Computed values

- GaPt2Sc2 (space group Immm, No. 71): MACE-MPA-0 (machine-learned potential) E_f -1.1 eV/atom
- N3Nb2Ti (space group P-6m2, No. 187): PET-MAD-S 1.6 (machine-learned potential) E_f -1.5 eV/atom
- B2CS (space group I-42d, No. 122): r²SCAN+rVV10 E_f -0.3 eV/atom
- AlFe6Ga3Re6 (space group Fmm2, No. 42): PET-OMat-S (machine-learned potential) E_f 0.1 eV/atom
- Al2Co5Ti3 (space group P4/mmm, No. 123): DFT-PBEsol E_f -0.5 eV/atom
- FO4Rb3 (space group I4/mmm, No. 139): DFT (LDA) E_f -1.4 eV/atom
- C5NZr8 (space group Immm, No. 71): MS1 (remark: doubtful: it includes the strain energy of another functional's geometry) E_f -1.0 eV/atom
- Mg4GaSn (space group P4/mmm): DFT-r2SCAN E_f -0.2 eV/atom
- Ba4CuZn (space group P4/mmm): DFT-r2SCAN E_f 0.0 eV/atom
- AsSe3Ti3 (space group P63/m, No. 176): PET-OMat-S (machine-learned potential) E_f -1.1 eV/atom
- Ag2S2SnTe (space group Cmc21, No. 36): GAM (remark: doubtful: it includes the strain energy of another functional's geometry) E_f -0.2 eV/atom
- CaGaPt2Si (space group P4/nmm, No. 129): DFT-HSE06 (remark: doubtful: it includes the strain energy of another functional's geometry) E_f -1.0 eV/atom
- Cd3MgTe4 (space group Cm, No. 8): DFT-r2SCAN E_f -0.7 eV/atom
- Ti3Te2 (space group I4/mmm): mBEEF (remark: doubtful: it includes the strain energy of another functional's geometry) E_f -0.6 eV/atom
- PtNi2Cu3 (space group P-6m2): DFT-PBEsol E_f 0.0 eV/atom
- HgS2TeZn2 (space group Imm2, No. 44): SG4 (remark: doubtful: it includes the strain energy of another functional's geometry) E_f -0.4 eV/atom
- As2B4PSb (space group Cm, No. 8): TPSS (remark: doubtful: it includes the strain energy of another functional's geometry) E_f 0.0 eV/atom
- P4SeTe3Y4 (space group Cm, No. 8): PET-MAD-S 1.6 (machine-learned potential) E_f -1.4 eV/atom
- HfPd4Ti (space group Cmmm, No. 65): RPA@r²SCAN E_f -0.7 eV/atom
- Mo2Se3Te3Ti (space group Cm, No. 8): DFT (LDA) (remark: doubtful: it includes the strain energy of another functional's geometry) E_f -0.6 eV/atom
- V3W3Cr2 (space group Immm): DFT-HSE06 (remark: doubtful: it includes the strain energy of another functional's geometry) E_f 0.2 eV/atom
- Ga7Te10 (space group R32, No. 155): BEEF-vdW (remark: doubtful: it includes the strain energy of another functional's geometry) E_f -0.3 eV/atom [measured: formation enthalpy = -958 kJ/mol (relying on a tabulated enthalpy of Ga₂Te₃, at 298 K, by the electromotive force method)]
- AsSe2 (space group C2/m, No. 12): rVV10 E_f -0.1 eV/atom
- Sb4SeTe5 (space group Imm2, No. 44): DFT-PBEsol E_f 0.0 eV/atom
- Pt4S7Se (space group Pm, No. 6): TM (remark: doubtful: it includes the strain energy of another functional's geometry) E_f -0.4 eV/atom
- GePtSr (space group P213, No. 198): MS1 (remark: doubtful: it includes the strain energy of another functional's geometry) E_f -0.9 eV/atom
- FeLa2O6Sn (space group R-3, No. 148): DFT-r2SCAN (remark: not the ground state) E_f -2.7 eV/atom
- Hg2Te5Zn3 (space group Cm, No. 8): DFT-HSE06 E_f -0.5 eV/atom
- Ag5Au4In4Ni3 (space group P-43m, No. 215): DFT-PBEsol E_f 0.0 eV/atom
- Mo3N5W2 (space group P-6m2, No. 187): DFT (LDA) (remark: doubtful: it includes the strain energy of another functional's geometry) E_f -0.7 eV/atom
- Ca3N3Si (space group R-3, No. 148): DFT-r2SCAN E_f -1.3 eV/atom
- Hf2NiSi3 (space group Fmmm, No. 69): r²SCAN+rVV10 (remark: doubtful: it includes the strain energy of another functional's geometry) E_f -0.7 eV/atom